formula, space group, system, measured, theory, result
NbFeAs2Cl2, P-6m2, -, -, PBE+D3(BJ), cell parameter a 3.088 Å; length of lattice vector c 13.02 Å; density ρ 5.709 g cm⁻³; mean nearest-neighbour distance 2.465 Å; shortest As–neighbor distance in the first coordination shell 2.407 Å; first-shell As bond distance (max.) 2.407 Å
Al2LiNaO4, C222_1, -, -, PBE, CBM effective mass 0.46 m0
Mo2CoNiSi8, P2/m, -, -, PBE, density ρ 5.120 g cm⁻³; mean nearest-neighbour distance 2.334 Å; cell parameter a 6.377 Å; b lattice parameter 3.688 Å; length of lattice vector c 7.667 Å; conventional unit cell angle β 106.1 °
tetragonal TiPbO3, P4mm, [110] axis strained uniaxially by +3%, -, GW (G₀W₀@PBE), calculated electronic band gap 3.67 eV
TiTa2Si6, C222, [010] axis strained uniaxially by -3%, -, PBEsol, average volume per atom 13.8 Å3/atom
CdHgPtGd, F-43m, [111] axis strained uniaxially by +2.4%, -, LDA+U, magnetic moment 1.81 μB per atom
Pd2GeSi, Pmn2_1, -, -, PBEsol, first-shell Si bond distance (max.) 2.853 Å
W2Nb3, Fmmm, -1% biaxial strain in the (001) plane, -, PBE, electronic density of states near the Fermi level (within about 0.2 eV) 0.739 states/eV per atom
CdMgSSe, Pmm2, -, -, LDA, average volume per atom 24.4 Å3/atom
ZrSrO3, Pm-3m, with the lattice vectors of SrRuO3, -, PBEsol, mean nearest-neighbour distance 2.114 Å; ⟨d⟩ from the Zr site to its 6 NNs 1.953 Å
FeNi, C2/m, "uniaxial ε_[010] = +3%, ε⊥ = 0", -, MEAM (force field), energy relative to the unstrained structure 8.684 meV/atom; stress along the uniaxial loading direction (positive for tension) 7.654 GPa
zinc-blende GaP, F-43m, at 4 GPa, GaP (F-43m) at ambient pressure: volume 20.24 Å³/atom (diffraction), PBE+D3(BJ), average volume per atom 19.8 Å3/atom